With DFT (PBEsol), we obtain for MgSO4 [Pmn21] a calculated band gap of 5.66 eV. With HSE06 hybrid DFT, we obtain for V8NiPd2Pt [C2/m] a calculated band gap of 0.00 eV. Calculations on Hg3SeTe2 [Pmm2] with vdW-DF3-opt2 yield a calculated band gap of 0.00 eV. With HSE06 hybrid DFT, we obtain for BiCaMgPSr [Cmc21] a calculated band gap of 1.26 eV. With HSE06 hybrid DFT, we obtain for wurtzite BeTe [P63mc] a calculated band gap of 2.90 eV. In the lab, BeTe (F-43m) shows a band gap of 2.8 eV (indirect). Calculations on KLiNaTe4V [I-4] with r2SCAN+D3(BJ) yield a calculated band gap of 0.60 eV. With LDA (VWN), we obtain for CuAu-I-type MnPt (ε_biax = +2.25% in the (110) plane, all other strains zero) a calculated band gap of 0.00 eV. Experimentally, unstrained MnPt (P4/mmm) has a band gap of 0 eV (metallic, no gap). With M06-SX, we obtain for Mg5O6Zn [R32] a calculated band gap of 4.76 eV. Calculations on Ti2SiO6 [C2] with evGW0@PBEsol yield a calculated band gap of 7.32 eV. With HSE06 hybrid DFT, we obtain for Al8Ni3Pt [Pm-3m] a calculated band gap of 0.00 eV. With HSE06 hybrid DFT, we obtain for Sr2PtH4 [I4/mmm] (+1% biaxial strain in the (001) plane) a calculated band gap of 1.40 eV. With r2SCAN meta-GGA, we obtain for Al3Nb2Pt [P63/mmc] a calculated band gap of 0.00 eV. With SOGGA11, we obtain for SrHfO3 (strontium hafnate) [R-3] a calculated band gap of 5.59 eV. As measured, SrHfO3 (cubic perovskite, Pm-3m) has a band gap of 6.1 eV. Calculations on AgZnPO4 (silver zinc phosphate) [I-4] with HSE06 hybrid DFT yield a calculated band gap of 3.51 eV. Calculations on AuCl2INaRb3 [Pm] with HSE06 hybrid DFT yield a calculated band gap of 3.52 eV. Calculations on In3Sc2Se6Y [C2/m] with r2SCAN50 yield a calculated band gap of 2.65 eV. With HSE06 hybrid DFT, we obtain for AsBiCs2Sr2 [P4mm] a calculated band gap of 1.45 eV. With HLE16, we obtain for GeO6SnZn2 [R3] a calculated band gap of 3.10 eV. Calculations on MgCN2 (magnesium cyanamide) [R-3m] (uniaxial [11-20] strain of -2%) with DD-r2SCANH yield a calculated band gap of 6.32 eV. Calculations on HfN4Ta2V [P4mm] with vdW-DF3-opt2 yield a calculated band gap of 0.00 eV. With DFT (PBEsol), we obtain for Ga3GeCN3 [Pm] a calculated band gap of 2.01 eV. With rev-vdW-DF2, we obtain for antifluorite lithium telluride [Fm-3m] ((001)-plane biaxial strain: -1%) a calculated band gap of 2.47 eV. With rVV10, we obtain for GeInS3 [P-31m] a calculated band gap of 0.66 eV. Calculations on LaNiCuGa [R3m] (+3% uniaxial strain along [1-100], other dimensions held) with DFT-LDA yield a calculated band gap of 0.00 eV. With r2SCAN meta-GGA, we obtain for KLiMgTe2 [P3m1] a calculated band gap of 2.44 eV. Calculations on ordered Zr0.75Ti0.25O2 [P-43m] with HSE06 hybrid DFT yield a calculated band gap of 5.23 eV. Calculations on Ga2AsSb [P3m1] with DFT (PBEsol) yield a calculated band gap of 0.00 eV. As measured, GaAs0.5Sb0.5 (alloy, F-43m) has a band gap of 0.81 eV. Calculations on S5SeSn3 [P3m1] ((0001)-plane biaxial strain: -0.75%) with RS-DDH+SOC yield a calculated band gap of 1.46 eV. With HSE03, we obtain for CNNbTi [I-4m2] a calculated band gap of 0.00 eV. Calculations on CsCl-type iron monosilicide ((111)-plane biaxial strain: +1%) with MS0 yield a calculated band gap of 0.00 eV. As measured, FeSi (cubic) has a band gap of 0.06 eV (approximate, at or below 100 K; gap disappears on warming). Calculations on Rb2VCl3F [Immm] (+1.6% uniaxial strain along [001]) with DFT (PBEsol) (remark: not the ground state) yield a calculated band gap of 0.00 eV. Calculations on Au3In3Pd2 [P-62m] with r2SCAN meta-GGA yield a calculated band gap of 0.00 eV.